formula, space group, system, functional, result, lab value
tetragonal AgInTi₂, "P4mm, #99", "+2% [100] uniaxial strain, lateral dimensions fixed", PET-OMat-S (machine-learned potential), strain energy 2.430 meV/atom; σ_uniaxial (tensile > 0) 2.057 GPa, -
orthorhombic Pb₂S₂SeSn₂Te, "Pmm2, #25", under biaxial strain of +2% in the (001) plane, DFT (PBE), longest Se bond length in the first coordination shell 3.153 Å; out-of-plane strain ε⊥ for the (001) orientation -1.639 %, -
γ-TiAl, P4/mmm, at 6 GPa, EAM (force field), lowest ω_opt(Γ) (< 0 if imaginary) 300.6 cm-1, -
orthorhombic AlInN₄Sc₂, "Cmmm, #65", -, GW (G0W0@PBE), computed lowest direct band-gap energy E_dir 1.803 eV, -
monoclinic Hf₂PtSi₄W, "Pm, #6", same cell size and shape as Ti₂WPtSi₄, DFT (PBE), average DOS within approximately ±0.2 eV of the Fermi level 0.364 states/eV per atom, -
wurtzite aluminum arsenide, -, under biaxial strain of +3% in the (0001) plane, DFT (PBE), "strain energy 19.24 meV/atom; average in-plane normal stress (+ tensile, − compressive) 4.169 GPa", -
ferroelectric lithium niobate, "R3c, #161", uniaxial strain ∥ [11̄00]: -3%, DFT (PBEsol), volume 10 Å^3/atom, unstrained LiNbO3 (R3c): volume 10.62 Å³/atom (diffraction)
MoS2, -, "sheet, +1.5% uniaxial strain along a shortest lattice vector", GFN1-xTB (tight binding), lowest ω_opt(Γ) (< 0 if imaginary) 237.1 cm-1, -
monoclinic Al₄Ti₃W₉, "C2, #5", -, DFT (PBE), computed bandgap energy 0.0 eV, -
monoclinic B₃Ir₂, "C2/m, #12", -, DFT (r2SCAN), average DOS within approximately ±0.2 eV of the Fermi level 0.294 states/eV per atom, -
rhombohedral Pb₂SSe, "R3̄m, #166", -, rSCAN, computed lowest direct band-gap energy E_dir 0.643 eV, "PbS0.5Se0.5 (alloy, Fm-3m): band gap 0.33 eV (300 K)"
RhCo, P-6m2, -, DFT (PBE), magnetization M 1.2 μB per atom, -